With PBEsol, we obtain for L10 NiFe (pressurized to 3 GPa) a volume of 11 Å³/atom. When NiFe (P4/mmm) at ambient pressure is measured, the volume is 11.49 Å³/atom (diffraction).
With LDA, we obtain for B1 LiH (uniaxial strain ∥ [110]: -1.5%) a lowest optical phonon at the zone centre (negative if imaginary) of 645.8 cm⁻¹.